Simulation summary

When Li2Fe3N3 [Cmcm] is calculated with r²SCAN, the max. atomic moment is 3.12 Bohr magnetons, the Js is 0.00 T and the magnetic energy difference ΔE = E_other − EFM (lowest-energy other order) is -341 meV per magnetic atom. When Zr3CoC3 [Pmmm] is calculated with PBEsol, the max. atomic moment is 1.06 Bohr magnetons, the Js is 0.00 T, the absolute spin polarisation at the Fermi level is 0.00 % and the magnetic energy difference ΔE = E_other − EFM (lowest-energy other order) is -21 meV per magnetic atom. When Mg2VO3 [C2/m] is calculated with r²SCAN+U, the max. atomic moment is 2.19 Bohr magnetons, the Js is 0.00 T and the magnetic energy difference ΔE = E_other − EFM (lowest-energy other order) is -197 meV per magnetic atom. We ran r²SCAN on CaRu2O5 [Cmcm] and found that its max. atomic moment is 0.99 Bohr magnetons, its Js is 0.00 T and its magnetic energy difference ΔE = E_other − EFM (lowest-energy other order) is -91 meV per magnetic atom. We ran r²SCAN on ScCoRhSn [F-43m] and found that its max. atomic moment is 1.53 Bohr magnetons, its Js is 0.00 T, its absolute spin polarisation at the Fermi level is 0.00 % and its magnetic energy difference ΔE = E_other − EFM (lowest-energy other order) is -37 meV per magnetic atom. We ran r²SCAN on Mn3B [Cmcm] and found that its max. atomic moment is 2.94 Bohr magnetons, its Js is 0.00 T, its absolute spin polarisation at the Fermi level is 0.00 % and its magnetic energy difference ΔE = E_other − EFM (lowest-energy other order) is -215 meV per magnetic atom. When Ti2Fe3P [P63/mmc] is calculated with r²SCAN, the max. atomic moment is 2.26 Bohr magnetons, the Js is 0.70 T and the absolute spin polarisation at the Fermi level is 6 %. We ran HSE06+D3 on CsLiMn2P2 [P4/nmm] and found that its max. atomic moment is 4.13 Bohr magnetons, its Js is 0.00 T and its magnetic energy difference ΔE = E_other − EFM (lowest-energy other order) is -369 meV per magnetic atom. We ran r²SCAN+rVV10 on Ni2SiTe4 [Pm] and found that its max. atomic moment is 0.21 Bohr magnetons, its Js is 0.00 T and its absolute spin polarisation at the Fermi level is 0.00 %. We ran r²SCAN+rVV10 on CrVTe4 [P21/c] (remark: the magnetic order is undecided) and found that its max. atomic moment is 3.13 Bohr magnetons, its Js is 0.41 T, its absolute spin polarisation at the Fermi level is 17 % and its magnetic energy difference ΔE = E_other − EFM (lowest-energy other order) is 0.0 meV per magnetic atom. We ran r²SCAN+rVV10 on MoTe [P-1] and found that its max. atomic moment is 0.57 Bohr magnetons, its Js is 0.00 T, its absolute spin polarisation at the Fermi level is 0.00 % and its magnetic energy difference ΔE = E_other − EFM (lowest-energy other order) is -56 meV per magnetic atom. When Ti7Ge [P-6m2] is calculated with r²SCAN, the max. atomic moment is 0.61 Bohr magnetons, the Js is 0.00 T and the absolute spin polarisation at the Fermi level is 0.00 %. When TaFe2As3 [P63/mcm] is calculated with r²SCAN+rVV10, the max. atomic moment is 2.66 Bohr magnetons, the Js is 0.00 T, the absolute spin polarisation at the Fermi level is 0.00 % and the magnetic energy difference ΔE = E_other − EFM (lowest-energy other order) is -110 meV per magnetic atom. We ran r²SCAN+U on NiSb2O6 [P42/mnm] and found that its max. atomic moment is 1.71 Bohr magnetons, its Js is 0.00 T and its magnetic energy difference ΔE = E_other − EFM (lowest-energy other order) is -6 meV per magnetic atom. In the lab, NiSb2O6 (P42/mnm) shows an ordered moment of 1.6 μB (for Ni, 1.5 K, neutron powder diffraction). We ran r²SCAN on CuZn2O3 [Cc] (remark: the magnetic order is undecided) and found that its max. atomic moment is 0.65 Bohr magnetons, its Js is 0.17 T, its absolute spin polarisation at the Fermi level is 100 % and its magnetic energy difference ΔE = E_other − EFM (lowest-energy other order) is 1 meV per magnetic atom. We ran r²SCAN+rVV10 on Mn2Au3Sb3 [P-1] and found that its max. atomic moment is 4.18 Bohr magnetons, its Js is 0.00 T, its absolute spin polarisation at the Fermi level is 0.00 % and its magnetic energy difference ΔE = E_other − EFM (lowest-energy other order) is -41 meV per magnetic atom.